K$_{2}$RbBi (Fm$\bar{3}$m, No. 225); PBE; volume 42.9 A^3/atom
TiGeAs$_{2}$O (P2$_{1}$, No. 4); PBE; volume 22.1 A^3/atom
FeCoNi2 (Pmm2); MEAM (force field); volume 11.3 A^3/atom
BiNbO$_{4}$ (I4$_{1}$/amd, No. 141); PBEsol; volume 15.5 A^3/atom; vs observed: BiNbO4 (P-1): volume 13.55 Å³/atom (diffraction)